Benchmark for Hg2V2O7 (Pnma)

### Volume
| source | value | notes |
|---|---|---|
| DFT (r2SCAN) | 12.79 Å³/atom | calculated |
| expt. | 12.73 Å³/atom | diffraction |